Computed values

DD-r2SCANH gives H4Hg2N2BrCl (Pmm2) (+2.4% biaxial strain in the (001) plane) a computed direct gap E_g,dir of 4.521 eV. HLE17 gives C₃₀H₁₂O₄ (P-1) (at p = 8 GPa) a computed E_gap of 1.2 eV. In the lab, C30H12O4 (P-1) shows an optical gap of 2.2 eV (film, UV-vis absorption onset). SevenNet-l3i5 (machine-learned potential) gives Cl₆Li₂RbY (R-3) an elastic modulus C44 of 4.74 GPa, a Poisson's ratio (Voigt–Reuss–Hill average) of 0.286, a longitudinal sound velocity v_l (polycrystalline) of 3.267 km/s, an isotropic aggregate V_S of 1.788 km/s and a Debye characteristic temperature from elastic data of 190.5 K. DD-PBE0 gives barium acetylide (C2/m) (with the lattice vectors of CaC₂) a computed direct gap E_g,dir of 2.521 eV. vdW-DF2 gives Ag₂MgTi₄Zn (R-3m) an enthalpy of formation of 0.1 eV atom⁻¹. DFT (PBEsol) predicts that CrMn₂Pd (Fm-3m) (remark: doubtful) has an a-axis length of 5.945 Å, a ρ of 8.482 g/cm³ and a mean nearest-neighbor separation of 2.574 Å. GW (G0W0 from PBE) gives ordered Hf₀.₅Zr₀.₅N (P-6m2) a computed E_gap of 0.0 eV. GLLB-SC predicts that germanium(IV) selenide (Fdd2) (shear strain of +3.6% between the [100] and [010] directions) has a computed E_gap of 2.8 eV. In the lab, unstrained GeSe2 (amorphous, glass) shows an optical gap of 2.24 eV (approximate). PET-OMat-S (machine-learned potential) predicts that Cr₄InMo (F-43m) has an enthalpy of formation of 0.2 eV atom⁻¹. DFT (PBEsol) predicts that C₄Ge₄La (P-6m2) has an average volume per atom of 19 Å^3/atom. DD-r2SCANH gives C₈H₄N₂Se₂ (P2₁/c) a computed direct gap E_g,dir of 4.838 eV. r2SCAN+D3(BJ) predicts that AuCNO (R-3) has an average volume per atom of 17 Å^3/atom. DFT (PBEsol) predicts that CoRu₆Si₇ (P4/mmm) has a K_0 of 270 GPa. DFT (PBEsol) predicts that NiPt₂Y (P4/mmm) has a longitudinal sound velocity v_l (polycrystalline) of 4.489 km/s, an isotropic aggregate V_S of 2.382 km/s and a Debye characteristic temperature from elastic data of 315.6 K. GAM predicts that Ba₃MoN₃ (Cmcm) has an average volume per atom of 24 Å^3/atom. DD-r2SCANH predicts that AlAuS₂ (P4₂/m) has a computed direct gap E_g,dir of 5.711 eV. DFT (r2SCAN) gives ordered GaSe₀.₂S₀.₈ (Immm) a ρ of 5.032 g/cm³, a mean nearest-neighbor separation of 2.582 Å, an a-axis length of 3.688 Å, a b-axis length of 5.314 Å, a c lattice constant of 18.72 Å and an average distance from the Ga site to its 6 nearest neighbors of 2.638 Å. r2SCAN+SOC predicts that CGe₃Pb₂ (P3m1) (with the lattice vectors of Sn₂Ge₃C) has a N(E) within ~0.2 eV of E_F of 0.133 states/eV per atom. revTPSS predicts that CdHgSSe (Ima2) (remark: doubtful: it includes the strain energy of another functional's geometry) has a total energy with respect to the Pmm2-ordered phase of -0.437 meV atom⁻¹. rev-vdW-DF2 predicts that C₂PbSn (P3m1) has a N(E) within ~0.4 eV of E_F of 0.176 states/eV per atom. DFT (r2SCAN) gives AlBa₃GeSn₂ (Imm2) (uniaxial ε_[100] = -4.5%, ε_⊥ = 0) a N(E) within ~0.2 eV of E_F of 0.490 states/eV per atom, an E_strained − E_unstrained of 17.04 meV atom⁻¹ and a σ (uniaxial, tension positive) of -3.615 GPa. HSE06+D3 predicts that rhombohedral S (R-3) (at 1 GPa) has a computed E_gap of 3.2 eV. Experimentally, S (Fddd) at ambient pressure has a band gap of 2.65 eV (298 K). PET-OMAD-S (machine-learned potential) predicts that GePb₄S₅ (I4) (ε_biax = -2.4% in the (001) plane) has an E_strained − E_unstrained of 13.71 meV atom⁻¹ and a half-trace of the in-plane stress tensor (compression negative) of -3.904 GPa. DFT (r2SCAN) gives HfN₂TiZr₂ (Amm2) an a-axis length of 3.222 Å, a b-axis length of 7.677 Å, a c lattice constant of 7.268 Å, a ρ of 8.070 g/cm³ and a mean nearest-neighbor separation of 2.183 Å.